First-principles data

* WC-type VN, +2% uniaxial strain along [1-100]: DFT-PBEsol mean atomic volume 8.5 Å³/atom [measured: unstrained VN (Fm-3m): volume = 8.79 Å³/atom (diffraction)]
* YSc2InN4 in P2/m, +4.5% shear strain between [100] and [010]: RPBE calculated lowest direct bandgap 0.751 eV
* ZrTiGeSi3 in C2, -1% biaxial strain in the (001) plane: DFT-PBEsol D(E) averaged from about 0.2 eV below to about 0.2 eV above E_F 0.356 states/eV per atom
* rhombohedral Ni3S2, +3% biaxial strain in the (0001) plane: rev-vdW-DF2 calculated band-gap energy 0.00 eV [measured: unstrained Ni3S2 (R32): band gap = 0 eV (a metal, no gap)]